According to DFT (PBEsol), Ta3Nb3Zn2 (space group R32) (1 + 1 superlattice) has a volume of 16.7 A^3/atom. According to CHGNet 0.3.0 (machine-learned potential), rock-salt HgS has a volume of 21.7 A^3/atom. Measurements on HgS (F-43m) find a volume of 25.05 Å³/atom (diffraction). At the PET-OMAD-S (machine-learned potential) level, CsRbCd2Sb2 (space group P4mm) shows a volume of 34.3 A^3/atom. According to rev-vdW-DF2, PtWSe₄ (space group R3̄m, no. 166) (m/n superlattice, m = 2, n = 2) has a volume of 21.9 A^3/atom. At the PET-OMat-S (machine-learned potential) level, LaAlY₂Ag₄ (space group P4/mmm, no. 123) (m/n superlattice, m = 1, n = 1) shows a volume of 23.1 A^3/atom. At the PET-OMat-S (machine-learned potential) level, Sc6Ru4FeCo (space group Pmma) (2 + 2 superlattice) shows a volume of 16.3 A^3/atom. According to r2SCAN meta-GGA, Cd₂Hg₂SeTe₃ (space group P3m1, no. 156) (m/n superlattice, m = 2, n = 2) has a volume of 33.8 A^3/atom. At the r2SCAN meta-GGA level, K₂Rh₂SeS₃ (space group Cm, no. 8) shows a volume of 20.9 A^3/atom. At the DFT (PBEsol) level, Ba₂Zn₄Si₃Ge (space group Amm2, no. 38) shows a volume of 20.0 A^3/atom. At the DFT (PBEsol) level, Co₄Pt₂Al₃Ga₃ (space group Pmmm, no. 47) (m/n superlattice, m = 1, n = 1) shows a volume of 12.4 A^3/atom. At the r2SCAN meta-GGA level, Mg₂SiGeO₆ (space group Amm2, no. 38) (m/n superlattice, m = 2, n = 2) shows a volume of 8.6 A^3/atom. At the r2SCAN meta-GGA level, Ru2Ge (space group Pnma) shows a volume of 13.7 A^3/atom. At the DFT (PBEsol) level, Cs₃Ag₂I (space group P4/mmm, no. 123) shows a volume of 42.7 A^3/atom. According to DFT (PBEsol), Mg2TiVIr2Zn2 (space group P-4m2) (1 + 1 superlattice) has a volume of 14.5 A^3/atom. According to HSE06 hybrid DFT, HfZr₂AlN (space group Cmcm, no. 63) has a volume of 17.1 A^3/atom. At the HSE06 hybrid DFT level, Ag₂InGaO₄ (space group P2/m, no. 10) (m/n superlattice, m = 1, n = 1) shows a volume of 13.4 A^3/atom. According to r2SCAN meta-GGA, PdRu (space group P6̄m2, no. 187) (m/n superlattice, m = 1, n = 1) has a volume of 14.1 A^3/atom. According to DFT (PBEsol), La₂FeRuAl₆ (space group P4/mmm, no. 123) (m/n superlattice, m = 1, n = 1) has a volume of 19.7 A^3/atom. At the optB88-vdW level, TiRhCu₄ (space group F4̄3m, no. 216) shows a volume of 12.9 A^3/atom. According to PET-OMat-S (machine-learned potential), NdReGe (space group P4/nmm, no. 129) has a volume of 21.1 A^3/atom. According to PET-OMat-S (machine-learned potential), LiYbAg₂SbP (space group P3m1, no. 156) (m/n superlattice, m = 1, n = 1) has a volume of 19.6 A^3/atom. At the PET-OMat-S (machine-learned potential) level, Nb₂B₃ (space group Cmcm, no. 63) shows a volume of 10.2 A^3/atom. At the LAK level, Pt6SnPb (space group Fm-3m) (1 + 1 superlattice) shows a volume of 17.7 A^3/atom. At the HSE06 hybrid DFT level, wurtzite HgTe shows a volume of 35.5 A^3/atom. In the lab, HgTe (F-43m) shows a volume of 34.01 Å³/atom (diffraction). At the PET-OMat-S (machine-learned potential) level, CuNiAlB₂ (space group Cmmm, no. 65) (m/n superlattice, m = 1, n = 1) shows a volume of 10.0 A^3/atom. According to r2SCAN meta-GGA, Ba₂SrMgSe₄ (space group P2/m, no. 10) has a volume of 31.0 A^3/atom. At the PET-OMat-S (machine-learned potential) level, Pt2Mo-type MoNi₂ (space group Immm, no. 71) shows a volume of 12.3 A^3/atom. At the HSE06 hybrid DFT level, Pd₂B (space group Pnnm, no. 58) shows a volume of 12.6 A^3/atom. Experiment gives it a volume of 12.47 Å³/atom (diffraction).